r²SCAN predicts that monoclinic FeSbTe (P2₁/c) has a rigidity modulus of 63 GPa and a Young's modulus of 147 GPa.
r2SCAN+rVV10 gives orthorhombic K₂GeAs₂ (Ibam) a volumetric mass density of 3.31 g/cm³, a decomposition energy (negative if stable) of -25 meV atom⁻¹ and a cohesive energy (E_coh) of 2.92 eV per atom.
HSE predicts that BaBe2N2 (I4/mcm) has a calculated minimum direct band gap of 2.38 eV and a calculated band gap in the presence of spin-orbit coupling of 2.32 eV.
diffusion Monte Carlo on cohesion (with LDA's fixed nodes) gives orthorhombic lithium thiocyanate (Pnma) a diffusion Monte Carlo cohesive energy of 4.69 eV per atom.
r2SCAN+rVV10 gives orthorhombic ZnBa₂P₂ (Ibam) a formation energy from the elements of -1.11 eV per atom.
HSE predicts that Cs2Ni2RhSe4 (C2/m) has a calculated minimum direct band gap of 1.44 eV, a volumetric mass density of 5.05 g/cm³ and a decomposition energy (negative if stable) of -6 meV atom⁻¹.
PBEsol+DMFT at 600 K with a fixed double counting predicts that orthorhombic AlMnHf (Amm2) has a magnetic-ion contribution to the states at the poorer edge of the DMFT gap (0 if there is no gap or a wide band sets it) of 0.00 % and a mean long-time local moment on manganese in dynamical mean-field theory of 1.72 μB.
r2SCAN+rVV10 predicts that triclinic SnCs₂O₂ (P1̄) has a volumetric mass density of 5.06 g/cm³, a decomposition energy (negative if stable) of -12 meV atom⁻¹ and a cohesive energy (E_coh) of 3.70 eV per atom.
r²SCAN gives rhombohedral Ti₈O₁₃ (R3̄) a volumetric mass density of 4.08 g/cm³, a decomposition energy (negative if stable) of 28 meV atom⁻¹ and a cohesive energy (E_coh) of 6.72 eV per atom.
vdW-DF3-opt2 predicts that tetragonal BiLaOSe₂ (P4/nmm) has a V/N of 25.0 Å3/atom.
r²SCAN gives tetragonal Ga₂Co₅Fe (P4/mmm) a net spin moment of 1.35 μB per atom.
HSE gives monoclinic CrNa₂F₄ (P2₁/c) (remark: the magnetic order is undecided) a net spin moment of 0.57 μB per atom.
r²SCAN gives Zr3SiO (Cmcm) a net spin moment of 0.00 μB per atom.
r²SCAN predicts that trigonal Cu₃AsO₄ (P3̄m1) has a volumetric mass density of 5.56 g/cm³, a decomposition energy (negative if stable) of 108 meV atom⁻¹ and a cohesive energy (E_coh) of 4.01 eV per atom.
r²SCAN predicts that the (110) surface of CaFeSi2O6 (C2/c) has an E_vac − E_VBM of 3.85 eV.
HSE predicts that trigonal V₂Ga₄O₉ (P3̄c1) has a calculated minimum direct band gap of 2.49 eV, a volumetric mass density of 5.92 g/cm³ and a decomposition energy (negative if stable) of 50 meV atom⁻¹.
the RPA on the bulk modulus (on r2SCAN's orbitals) gives epsilon-titanium monoxide a RPA bulk modulus of 224 GPa.
r²SCAN predicts that monoclinic Th₃B₂C₃ (P2/m) has a formation energy from the elements of -0.54 eV per atom.
r2SCAN+rVV10 gives YBiTe3 (R3m) a formation energy from the elements of -0.95 eV per atom.
r2SCAN+U predicts that SrCoF5 (P21/c) has a net spin moment of 0.00 μB per atom.
r2SCAN+rVV10 gives tetragonal platinum(II) oxide(210) a surface energy γ of 1.43 J/m^2.
r2SCAN+rVV10 predicts that monoclinic CaZnSiO₄·H₂O(010) (Cc) has an E_vac − E_VBM of 5.76 eV.
r²SCAN predicts that orthorhombic In₉Cu₄Nd₁₁(110) (Cmmm) has a surface energy γ of 0.97 J/m^2.
r²SCAN gives orthorhombic GaY₂S (Cmcm) a rigidity modulus of 54 GPa and a Young's modulus of 134 GPa.
HSE gives monoclinic AlSrSiN₃ (Cc) a calculated minimum direct band gap of 4.73 eV.
r2SCAN+rVV10 predicts that GaTeCl (Pnnm) has a volumetric mass density of 4.49 g/cm³, a decomposition energy (negative if stable) of -52 meV atom⁻¹ and a cohesive energy (E_coh) of 3.16 eV per atom. In experiments on GaTeCl (phase not stated), the density is 4.17 g/cm³.
r²SCAN predicts that corundum-type Nb₂Mg₄O₉ has a calculated electronic band gap of 4.14 eV.
r2SCAN, quasi-harmonic to first order predicts that trigonal ditantalum nitride (P3̄1m) has an α_V/3 at room temperature (r2SCAN) of 5.0 ×10⁻⁶ K⁻¹, a linear thermal expansivity α averaged from 300 K to 1000 K using the r2SCAN meta-GGA of 5.8 ×10⁻⁶ K⁻¹, an average Grüneisen parameter at room temperature (r2SCAN) of 1.74 and a (∂P/∂T)_V at room temperature (r2SCAN) of 4.47 MPa/K. Experimentally, Ta2N (P63/mmc) has a linear thermal expansion coefficient of 5.2 10⁻⁶/K (294 to 1270 K, approximate).
r2SCAN+rVV10 gives KCu2Cl3 (Immm) a rigidity modulus of 11.4 GPa and a Young's modulus of 30.8 GPa.
r²SCAN gives tetragonal BeCdO₂ (I4̄2d) a calculated minimum direct band gap of 2.01 eV.
HSE predicts that stibnite (antimony trisulfide) has a calculated electronic band gap of 1.82 eV. When it is measured, the band gap is 1.7 eV (orthorhombic stibnite, single crystal, optical absorption).
GGA-PBEsol predicts that orthorhombic RuY₃Ge₂ (Pnma) has a V/N of 22.2 Å3/atom.